{"compound": "Al1 La2 Mn1 O6", "space_group": "P4/mmm", "system": "at 8 GPa", "method": "PBEsol", "V/N [A^3/atom]": 10.6}
{"compound": "Mn1 O6 Si1 Sr2", "space_group": "P3̄m1", "method": "PBEsol", "remark": "not the ground state", "V/N [A^3/atom]": 11.8}
{"compound": "C1 N2 Nb2 Ti1", "space_group": "P3m1", "system": "[112̄0] axis strained uniaxially by -1.2%", "method": "SevenNet-l3i5 (machine-learned potential)", "V/N [A^3/atom]": 10.6}
{"compound": "HfMoCSi", "space_group": "R3m", "method": "r2SCAN", "V/N [A^3/atom]": 14.2}
{"compound": "Al1 Cu2 Ru1", "space_group": "P4/mmm", "method": "PBE", "V/N [A^3/atom]": 13.0}
{"compound": "Hf3 N5 Nb2", "space_group": "R3̄m", "method": "LDA", "V/N [A^3/atom]": 10.8}
{"compound": "Pt2Al3", "space_group": "P-3m1", "method": "PW91", "V/N [A^3/atom]": 16.5}
{"compound": "Al1 Ga2 N3", "space_group": "I4̄m2", "method": "PET-OMAD-S+D3(BJ) (machine-learned potential)", "V/N [A^3/atom]": 10.9}
{"compound": "nickelous bromide", "space_group": "P3̄m1", "system": "initial space group C2/m", "method": "rev-vdW-DF2", "V/N [A^3/atom]": 23.1, "expt.": "NiBr2 (R-3m): volume 24.21 Å³/atom (diffraction)"}
{"compound": "3R β-indium sesquiselenide", "method": "LDA", "V/N [A^3/atom]": 24.0, "expt.": "volume 27.85 Å³/atom (diffraction)"}
{"compound": "Hf1 Sn1 Te4", "space_group": "P3̄m1", "method": "PBE+D3(BJ)", "V/N [A^3/atom]": 30.1}
{"compound": "Ag1 Al1", "space_group": "P6̄m2", "method": "PBEsol", "V/N [A^3/atom]": 16.2, "expt.": "Ag1 Al1 (R-3m): volume 17.18 Å³/atom (diffraction)"}
{"compound": "Al1 As1 Ti1", "space_group": "Fdd2", "method": "optB88-vdW", "V/N [A^3/atom]": 16.1}
{"compound": "K1 La1 Nb2 O6", "space_group": "P4/mmm", "system": "(100)-plane biaxial strain: -0.5%", "method": "PBE", "V/N [A^3/atom]": 13.2}
{"compound": "InBP2", "space_group": "P3m1", "method": "PET-OMat-S (machine-learned potential)", "V/N [A^3/atom]": 18.1}
{"compound": "Ge1 Mg2 O6 Sn1", "space_group": "R3", "system": "at 2 GPa", "method": "rigid-ion Morse (force field)", "V/N [A^3/atom]": 10.5}